{"compound": "ScMoB4", "space_group": "#71", "method": "r²SCAN", "formation energy from the elements [eV atom⁻¹]": -0.74}
{"compound": "Sc2ZrN3", "space_group": "#139", "method": "r²SCAN", "formation energy from the elements [eV atom⁻¹]": -2.14}
{"compound": "Al2Te2S", "space_group": "#59", "method": "optB86b-vdW", "formation energy from the elements [eV atom⁻¹]": -0.64}
{"compound": "La2MoN3", "space_group": "Immm", "method": "r²SCAN", "formation energy from the elements [eV atom⁻¹]": -1.28}
{"compound": "CdAs2", "space_group": "#98", "method": "HSE", "formation energy from the elements [eV atom⁻¹]": -0.13, "experimental value": "formation enthalpy = -17.6 kJ/mol (298.15 K)"}
{"compound": "Ni2Fe3Nb(PO4)6", "space_group": "#146", "method": "r²SCAN+U", "formation energy from the elements [eV atom⁻¹]": -2.26}
{"compound": "Zr2AlGe", "space_group": "#11", "method": "r²SCAN", "formation energy from the elements [eV atom⁻¹]": -0.77}
{"compound": "DyMn2Ge2", "space_group": "#139", "method": "r²SCAN", "formation energy from the elements [eV atom⁻¹]": -0.59}
{"compound": "Cu16InGa15Te16S16", "space_group": "#1", "method": "r²SCANh", "formation energy from the elements [eV atom⁻¹]": -0.54}
{"compound": "Sc3S", "space_group": "#63", "method": "r²SCAN+rVV10", "formation energy from the elements [eV atom⁻¹]": -1.02}
{"compound": "Nb4C3", "space_group": "#166", "method": "r²SCAN", "formation energy from the elements [eV atom⁻¹]": -0.65}
{"compound": "Y2TlPb3", "space_group": "Amm2", "method": "r²SCAN", "formation energy from the elements [eV atom⁻¹]": -0.47}
{"compound": "Nb2VC2", "space_group": "#12", "method": "r²SCAN", "formation energy from the elements [eV atom⁻¹]": -0.61}
{"compound": "InAsSe", "space_group": "#12", "method": "r²SCAN+rVV10", "formation energy from the elements [eV atom⁻¹]": -0.35}
{"compound": "ThGa2", "space_group": "#191", "method": "r²SCAN", "formation energy from the elements [eV atom⁻¹]": -0.73, "experimental value": "ThGa2 (I41/amd): formation enthalpy = -165.3 kJ/mol (298.15 K, high-temperature gallium solution calorimetry)"}
{"compound": "CoNiSi4", "space_group": "P4/mmm", "method": "r²SCAN", "formation energy from the elements [eV atom⁻¹]": -0.42}
{"compound": "Ag2HgSiO4", "space_group": "#82", "method": "HSE", "formation energy from the elements [eV atom⁻¹]": -1.11}
{"compound": "Li3Pt3As2", "space_group": "#199", "method": "r²SCAN", "formation energy from the elements [eV atom⁻¹]": -0.47}
{"compound": "Mn2Al5", "space_group": "P63/mmc", "method": "r²SCAN", "formation energy from the elements [eV atom⁻¹]": -0.23}
{"compound": "TaRhSi", "space_group": "#62", "method": "r²SCAN", "formation energy from the elements [eV atom⁻¹]": -0.89}
{"compound": "Nd2Co3Al9", "space_group": "#63", "method": "r²SCAN", "formation energy from the elements [eV atom⁻¹]": -0.49}
{"compound": "SrHg2Cd9", "space_group": "I41/amd", "method": "r²SCAN", "formation energy from the elements [eV atom⁻¹]": -0.16}
{"compound": "Cs2HgGeTe4", "space_group": "#121", "method": "r²SCAN+rVV10", "formation energy from the elements [eV atom⁻¹]": -0.66}
{"compound": "HfRhGe", "space_group": "#62", "method": "r²SCAN", "formation energy from the elements [eV atom⁻¹]": -0.95}